Computed values

[r2SCAN meta-GGA] Nb₂Al₂Mg₃BaO₁₂ in I4mm: theoretical density = 4.133 g/cm3, average nearest-neighbor distance ⟨dNN⟩ = 1.928 angstrom, a = 5.308 angstrom, lattice parameter c = 18.32 angstrom, mean bond length between the Mg site and its 12 nearest neighbours = 2.703 angstrom
[PBE0@PBE] SnNa₄O₃ in Cc, -2.4% (100) biaxial strain, out-of-plane dimension fixed: computed energy band gap = 3.42 eV
[PET-OMAD-S (machine-learned potential)] InHg in R3̄m, +1.2% biaxial strain parallel to (0001): volume = 24.8 Å^3/atom [experiment: unstrained InHg (R-3m): volume = 24.12 Å³/atom (diffraction)]
[GW (G0W0@LDA)] sodium antimonite in P4mm: computed energy band gap = 2.08 eV
[DFT (PBEsol)] TiSe2, sheet, +1.5% biaxial strain in its plane (remark: without LO-TO splitting): highest optical phonon frequency at Γ = 299 cm^-1
[DFT (PBEsol)] PtSnSe₄, nanosheet, +1% in-plane biaxial strain: computed energy band gap = 0.85 eV
[DFT (PBE)] PdMgF₄ in Cmmm: a = 6.743 angstrom, lattice parameter b = 6.795 angstrom, lattice parameter c = 3.382 angstrom, theoretical density = 4.430 g/cm3, average nearest-neighbor distance ⟨dNN⟩ = 2.054 angstrom, shortest F–X distance (X in the first shell) = 1.991 angstrom
[PBE+D3] AgAl5 in P2/m: computed energy band gap = 0.00 eV